Computed values

1. rhombohedral W6Mn7 (R-3m): r²SCAN fractional change in magnetic moment per fractional change in volume 2.68, K 184 GPa
2. orthorhombic La3Ir (Pnma): r²SCAN fractional change in magnetic moment per fractional change in volume 2.42, K 36.9 GPa
3. triclinic Co7Al12 (P-1): r²SCAN fractional change in magnetic moment per fractional change in volume 1.93, K 151 GPa
4. CeS (Fm-3m): r²SCAN fractional change in magnetic moment per fractional change in volume 0.76, K 76.0 GPa [experiment: bulk modulus 82 GPa]
5. Hf2Mn3Fe (R-3m): r²SCAN fractional change in magnetic moment per fractional change in volume 1.64, K 105 GPa
6. hexagonal Ti2Pt2InAl (P-6m2): r²SCAN fractional change in magnetic moment per fractional change in volume 3.20, K 155 GPa
7. Sc4RhIn3 (P4/mmm): r²SCAN fractional change in magnetic moment per fractional change in volume 0.64, K 81.7 GPa
8. AgMnTiS4 (Imma): r²SCAN fractional change in magnetic moment per fractional change in volume 0.49, K 79.1 GPa
9. trigonal Y2Sc2C (P-3m1): r²SCAN fractional change in magnetic moment per fractional change in volume 0.27, K 55.8 GPa
10. tetragonal Ba2Mn3Sb2O2 (I4/mmm): r²SCAN fractional change in magnetic moment per fractional change in volume 0.23, K 55.1 GPa
11. Fe3Pt (R-3m): r²SCAN fractional change in magnetic moment per fractional change in volume 0.36, K 200 GPa
12. tetragonal Ti12CuIn3 (P4/mmm): r²SCAN fractional change in magnetic moment per fractional change in volume 1.70, K 103 GPa
13. tetragonal FePd4CuGa2 (P4/mmm): r²SCAN fractional change in magnetic moment per fractional change in volume 0.39, K 172 GPa
14. tetragonal Sr3CaMn2FeO10 (I4mm): r²SCAN+U fractional change in magnetic moment per fractional change in volume 0.42, K 154 GPa
15. rhombohedral SrSc2Mg9 (R-3m): r²SCAN fractional change in magnetic moment per fractional change in volume 1.23, K 38.8 GPa
16. orthorhombic Mn6O5F7 (Amm2): r²SCAN+U fractional change in magnetic moment per fractional change in volume 0.20, K 116 GPa
17. tetragonal La12InSn3 (P4/mmm): r²SCAN fractional change in magnetic moment per fractional change in volume 8.08, K 41.3 GPa
18. tetragonal MnRuZn2 (I4/mmm): r²SCAN fractional change in magnetic moment per fractional change in volume 0.55, K 148 GPa
19. hexagonal NbCrGe (P-62m): r²SCAN fractional change in magnetic moment per fractional change in volume 2.04, K 142 GPa
20. tetragonal VCuGa2 (P4/mmm): r²SCAN fractional change in magnetic moment per fractional change in volume 4.10, K 132 GPa
21. B2 CoGa (Pm-3m): r²SCAN fractional change in magnetic moment per fractional change in volume 2.67, K 183 GPa
22. monoclinic La3YMg (C2/m): r²SCAN fractional change in magnetic moment per fractional change in volume 1.94, K 28.8 GPa
23. rhombohedral TaVC2 (R-3m): r²SCAN fractional change in magnetic moment per fractional change in volume 8.45, K 288 GPa
24. Sr8CrRh3O16 (I-42m): r²SCAN fractional change in magnetic moment per fractional change in volume 0.91, K 139 GPa
25. tetragonal ZrCoRhSi2 (I-4m2): r²SCAN fractional change in magnetic moment per fractional change in volume 14.8, K 178 GPa
26. tetragonal CePd2Si2 (I4/mmm): r²SCAN fractional change in magnetic moment per fractional change in volume 1.54, K 124 GPa
27. rhombohedral EuCuO2 (R-3m): r²SCAN fractional change in magnetic moment per fractional change in volume 0.23, K 104 GPa
28. monoclinic Cr3Pd7 (C2/m): r²SCAN fractional change in magnetic moment per fractional change in volume 0.57, K 162 GPa
29. rhombohedral LaSc2Co9 (R-3m): r²SCAN fractional change in magnetic moment per fractional change in volume 0.92, K 127 GPa
30. monoclinic MnCrNbTe4 (Cm): r²SCAN fractional change in magnetic moment per fractional change in volume 0.66, K 44.2 GPa
31. Pr4MgCo (F-43m): r²SCAN (remark: 4f moments left out) fractional change in magnetic moment per fractional change in volume 7.66, K 38.0 GPa
32. tetragonal TiNi6Ga (P4/mmm): r²SCAN fractional change in magnetic moment per fractional change in volume 1.76, K 209 GPa